How well do first-principles methods describe Pb4(BO3)2(SO4) (P21/c)?

Volume: lab: 14.55 Å³/atom (294 K, diffraction) | calculated: AM05 15.05 Å³/atom; r2SCAN+rVV10 14.35 Å³/atom; rev-vdW-DF2 14.77 Å³/atom; r2SCAN+D3 14.47 Å³/atom; MS2 14.6 Å³/atom; B3LYP 15.78 Å³/atom; rVV10 14.96 Å³/atom; PBE0 15.08 Å³/atom; r2SCAN meta-GGA 14.73 Å³/atom; vdW-DF-cx 14.53 Å³/atom; DFT (PBEsol) 14.59 Å³/atom; DFT (PBE) 15.58 Å³/atom; HSE06 hybrid DFT 15.05 Å³/atom; DFT-LDA 13.88 Å³/atom
Density: lab: 7 g/cm³ (monoclinic, X-ray density) | calculated: r2SCAN meta-GGA 6.91 g/cm³
Band gap: lab: 4.03 eV (monoclinic) | calculated: vdW-DF3-opt2 2.94 eV; DFT (PBE) 3.01 eV; HSEsol 4.14 eV; B3LYP, on the r2SCAN structure 4.66 eV; r2SCAN meta-GGA 3.49 eV; G0W0@HSE06, on the r2SCAN structure 5.36 eV; PBE0 4.94 eV; DFT-LDA 2.93 eV; DFT (PBEsol) 2.96 eV; LC-ωPBE, on the r2SCAN structure 9.10 eV; G0W0@PBE, on the r2SCAN structure 4.78 eV; PBEsol-1/2, on the r2SCAN structure 5.01 eV; HSE06 hybrid DFT 4.21 eV; r2SCAN with spin-orbit coupling, on the r2SCAN structure 3.23 eV